{"compound": "monoclinic SnGeS3", "space_group": "C2/m, no. 12", "method": "rev-vdW-DF2", "volumetric mass density [g cm⁻³]": 3.40, "formation energy with respect to competing phases [meV per atom]": 71, "measured": "SnGeS3 (monoclinic, P21/c): density = 3.879 g/cm³ (calculated from X-ray cell)"}
{"compound": "orthorhombic HgAlSiSb3", "space_group": "C222_1, no. 20", "method": "r2SCAN+rVV10", "enthalpy of formation [eV atom⁻¹]": 0.0}
{"compound": "tetragonal Fe4GeSi4", "space_group": "P4mm, no. 99", "system": "double counting: fixed, bands: r2scan, kelvin: 600", "method": "r2SCAN+DMFT at 600 K with a fixed double counting", "percentage of magnetic-ion-derived states at the poorer edge of the DMFT gap Eg, reported as 0 if Eg is zero or set by a wide band [%]": 0.00}
{"compound": "trigonal Sc3Ga2", "space_group": "P-3m1, no. 164", "method": "r²SCAN", "volumetric mass density [g cm⁻³]": 4.19, "formation energy with respect to competing phases [meV per atom]": 221, "atomisation energy per atom [eV atom⁻¹]": 3.97, "density of states at the Fermi level [per eV per atom]": 1.10}
{"compound": "monoclinic Ga2TaO5", "space_group": "Pc, no. 7", "method": "r²SCAN", "net spin moment [Bohr magnetons per atom]": 0.0}
{"compound": "CoGe7", "space_group": "P-3m1", "method": "r²SCAN", "net spin moment [Bohr magnetons per atom]": 0.0}
{"compound": "cubic S", "space_group": "Pa-3, no. 205", "system": "(211) surface plane", "method": "r2SCAN+D4", "surface energy per unit area [J/m²]": 0.1}
{"compound": "orthorhombic ThSeS", "space_group": "Pnma, no. 62", "method": "r²SCAN", "atomic volume [Å³/atom]": 24}
{"compound": "tetragonal Co2PdIn2", "space_group": "I4/mmm, no. 139", "method": "r²SCAN", "maximum atomic magnetic moment μ_max [μ_B]": 1.89, "saturation magnetisation μ_0M_s [T]": 0.00, "Fermi-level spin polarization magnitude [%]": 0.00, "energy of the lowest non-ferromagnetic order relative to the ferromagnetic state [meV per magnetic atom]": -14}
{"compound": "langasite-type Sr3Al3TaSi2O14", "method": "r²SCAN", "volumetric mass density [g cm⁻³]": 4.55, "formation energy with respect to competing phases [meV per atom]": -12, "atomisation energy per atom [eV atom⁻¹]": 6.49}
{"compound": "AuCrF3", "space_group": "Pmmn", "method": "r2SCAN+U", "enthalpy of formation [eV atom⁻¹]": -2.3}
{"compound": "Fe2TiSi", "space_group": "Fm-3m", "method": "HSE", "calculated minimum direct band gap [eV]": 2.11, "measured": "Fe2TiSi (full Heusler L2_1, Fm-3m): band gap = 0.4 eV (film, 300 K, optical absorption)"}
{"compound": "rhombohedral PrCd3O5", "space_group": "R-3m, no. 166", "method": "r²SCAN", "enthalpy of formation [eV atom⁻¹]": -1.7}
{"compound": "monoclinic BCN", "space_group": "P2/m, no. 10", "method": "r²SCAN", "calculated minimum direct band gap [eV]": 3.40}
{"compound": "tetragonal MnGaSi", "space_group": "P4/mmm, no. 123", "method": "r²SCAN", "enthalpy of formation [eV atom⁻¹]": -0.2}
{"compound": "cubic GdBi3O6", "space_group": "Pa-3, no. 205", "method": "r2SCAN+rVV10", "volumetric mass density [g cm⁻³]": 8.57, "formation energy with respect to competing phases [meV per atom]": 94, "atomisation energy per atom [eV atom⁻¹]": 4.78}